First-principles data

| Crystal | Symmetry | Case | experiment | Theory | Result |
|---|---|---|---|---|---|
| lanthanum manganese rhodium oxide LaMnRhO4 | P-1 | - | - | r2SCAN+U | mean atomic volume 12.6 Å³/atom |
| AgSnF6 | P-1 | - | volume = 14.73 Å³/atom (diffraction) | r2SCAN | mean atomic volume 14.5 Å³/atom |
| RhSbTeO6 | P2_1/c | - | - | r2SCAN+rVV10 | calculated bandgap energy 0.78 eV |
| RbCoO2 | P-1 | - | - | r2SCAN+U | total magnetic moment per atom 0.33 Bohr magnetons per atom |
| Co4CuC4 | I4/m | - | - | r2SCAN | ΔHf 0.59 eV/atom |
| zirconium titanium silicide ZrTi2Si | Cmcm | - | - | r2SCAN | ΔHf -0.55 eV/atom |
| nickel polonide | P4/nmm | (100) facet, nonmagnetic calculation | - | r2SCAN+rVV10 | surface energy σ 0.43 J/m2 |
| copper cobalt oxide CuCo2O3 | P3m1 | - | - | r2SCAN+U | ΔHf -1.05 eV/atom |
| barium yttrium gallium telluride Ba2YGaTe5 | Cmc2_1 | - | - | r2SCAN | crystal density 5.44 g/cc; decomposition energy ΔEd (compound minus competing phases) 7 meV atom⁻¹; energy of cohesion 4.04 eV/atom |
| Rb6Co2O7 | P21/c | - | - | HSE06 | calculated minimum direct band gap 3.23 eV |
| calcium manganese oxide CaMn3O4 | Pmn2_1 | - | - | HSE06 | highest magnetic moment on any atom 4.01 μB; magnetisation μ0M 0.00 T; magnetic energy difference ΔE = E_other − EFM (lowest-energy other order) -113 meV per magnetic atom |
| scandium vanadium nitride ScVN2 | I4_1/amd | - | - | PBEsol | highest magnetic moment on any atom 0.68 μB; magnetisation μ0M 0.00 T; Fermi-level spin polarization magnitude 0.00 %; magnetic energy difference ΔE = E_other − EFM (lowest-energy other order) -12 meV per magnetic atom |
| cobalt nickel silicide CoNi8Si2 | Immm | - | - | r2SCAN | mean atomic volume 10.8 Å³/atom |
| ZrSnW2N6 | C2/c | - | - | r2SCAN+rVV10 | ΔHf -0.65 eV/atom |
| sodium iron nitride Na2FeN2 | Ibam | (211) facet | - | PBEsol | E_vac − EF 2.45 eV |
| RaMn2N2 | I4/m | - | - | r2SCAN | highest magnetic moment on any atom 2.58 μB; magnetisation μ0M 0.00 T; Fermi-level spin polarization magnitude 0.00 %; magnetic energy difference ΔE = E_other − EFM (lowest-energy other order) -283 meV per magnetic atom |